Calculated properties

## Nb$_7$Fe$_6$ (R$\bar{3}$m)
r²SCAN+rVV10 results
net magnetization: 0.96 μB per atom

## Sc$_3$AlN$_2$ (P6$_3$/mmc)
r2SCAN meta-GGA results
unit-cell parameter a: 3.197 Å
c: 19.69 Å

## Sc$_2$FePt (Fm$\bar{3}$m)
r2SCAN meta-GGA results
unit-cell parameter a: 6.385 Å

## InN (F-43m), Y substituting for In, 1 in 16
r2SCAN meta-GGA results
remark: doubtful: it includes the strain energy of another functional's geometry
substitution energy: -3.09 eV

## V$_2$SnO$_6$ (P$\bar{3}$1m), neutral tin interstitial (Sn$_{\mathrm{i}}$), 27 atoms/cell
vdW-DF2 results
density of states within about 0.4 eV of the Fermi energy: 0.507 states/eV per atom
spin polarisation near the Fermi level: 34.65 %
total spin magnetic moment of the cell: 5.621 μB
maximum local spin moment: 0.891 μB

## delta-molybdenum mononitride (P6$_3$mc), rhenium replacing molybdenum (Re$_{\mathrm{Mo}}$) (site 1 of 2), 1 out of 16
rev-vdW-DF2 results
remark: doubtful: it includes the strain energy of another functional's geometry
substitution energy: 1.36 eV

## NiCu$_2$Sn$_4$ (C2/m), (001) surface, slab thickness = 5.1 Å
HSE06 hybrid DFT results
remark: doubtful: it includes the strain energy of another functional's geometry
surface formation energy: 0.64 J m-2

## Sc6PtSe2 (P-62m), (10-10) surface, 12.9 Å film
HSE06 hybrid DFT results
work function φ: 3.30 eV

## FeRh2Pt (P4/mmm), neutral Rh-on-Pt antisite, 32-atom cell, from the pure elements
DFT (PBEsol) results
formation energy: 0.34 eV

## Li$_2$Ba$_2$SbBi (P$\bar{6}$m2), selenium replacing bismuth (Se$_{\mathrm{Bi}}$), 1 out of 4
DFT (PBEsol) results
substitution energy: -1.04 eV

## Ca3MgMo4O16 (C2)
MACE-MPA-0 (machine-learned potential) results
compression modulus: 88 GPa

## Nb$_8$Pd, (001) thin film, ≈14-Å-thick layer, film plane {110} in the underlying cubic frame
DFT (PBEsol) results
work function φ: 4.65 eV

## InCuFe$_2$Se$_4$ (I$\bar{4}$2m)
SOGGA11 results
maximum local spin moment: 3.057 μB

## cobalt metal (R$\bar{3}$m)
r²SCAN+rVV10 results
density of states within about 0.4 eV of the Fermi energy: 0.920 states/eV per atom
spin polarisation near the Fermi level: -72.80 %
maximum local spin moment: 2.010 μB
measured: Co (P63/mmc): ordered moment 1.71 μB (powder, for Co)

## AgCuO$_2$ (P6$_3$/mmc), neutral hydrogen interstitial (H$_{\mathrm{i}}$), 32-atom host supercell, chemical potentials taken from the elemental phases
r2SCAN meta-GGA results
remark: doubtful: the run may have ended in a false, metastable or unconverged electronic or spin state
formation energy: -0.27 eV

## Ti$_4$Co$_7$Ge$_6$ (Im$\bar{3}$m), gallium replacing titanium (Ga$_{\mathrm{Ti}}$), 1 out of 8
PET-OMat-S (machine-learned potential) results
substitution energy: 1.70 eV

## Sr$_2$LaRh (R3m), (11$\bar{2}$0) surface, slab thickness = 10.4 Å
r2SCAN meta-GGA results
mean NN distance: 2.874 Å
extent of the slab's atomic coordinates along the surface normal: 9.367 Å
shortest nearest-neighbor distance: 2.519 Å

## CrCu$_8$ (I4/mmm)
HISS results
net magnetization: 0.50 μB per atom

## BaPd$_2$Au (R$\bar{3}$m)
PET-OMat-S (machine-learned potential) results
E$_{form}$: -0.53 eV per atom

## Rh$_3$Pt$_7$ (C2/m)
HSE06 hybrid DFT results
remark: doubtful: it includes the strain energy of another functional's geometry
E$_{form}$: 0.00 eV per atom

## In$_2$AlP$_3$ (Cmc2$_1$), (110) surface, slab thickness = 11.9 Å
mBEEF results
electron affinity (EA): 3.75 eV

## Ga$_6$N$_3$P$_2$As (C222), mercury replacing gallium (Hg$_{\mathrm{Ga}}$) (site 2 of 2), 8.33% Hg doping
MVS results
calculated electronic gap between occupied and empty levels: 0.000 eV

## 3R-niobium(IV) selenide, bismuth replacing selenium (Bi$_{\mathrm{Se}}$) (site 1 of 2), 1 out of 32
HSE06+D3(BJ) results
remark: doubtful: the cells may differ in a second way, such as a distortion that only some of them made, so their differences needn't come from the stated change
substitution energy: 1.11 eV

## Nb2Zn3Ga (R-3m), Hf substituting for Nb, 1 in 8
r²SCAN+SOC results
substitution energy: -0.12 eV